SevenNet-l3i5 (machine-learned potential) predicts that CuAu-ordered InCuTe2 has a volume of 31.3 Å³ per atom. Experimentally, InCuTe2 (I-42d) has a volume of 29.33 Å³/atom (diffraction). PBEsol predicts that Y2Mn2CSi2 (space group C2/m) (at 1.5 GPa) has a volume of 15.1 Å³ per atom. r2SCAN predicts that Al3NP2 (space group P3m1) (-2% biaxial strain in the (0001) plane) has a volume of 16.3 Å³ per atom. HSE06 gives silver tetrathiophosphate (Ag3PS4) (space group Pmn21) a volume of 22.0 Å³ per atom. Experiment gives it a volume of 21.32 Å³/atom (diffraction). PBEsol predicts that Hg4Se3Te (space group Pmm2) has a volume of 30.2 Å³ per atom. PET-OMat-S (machine-learned potential) predicts that InGa5NPSb4 (space group Pmm2) has a volume of 25.5 Å³ per atom. r2SCAN gives TaAu3 (space group P4/mmm) a volume of 17.4 Å³ per atom. LDA gives beta-indium(II) selenide (+0.5% uniaxial strain along [11-20]) a volume of 28.5 Å³ per atom.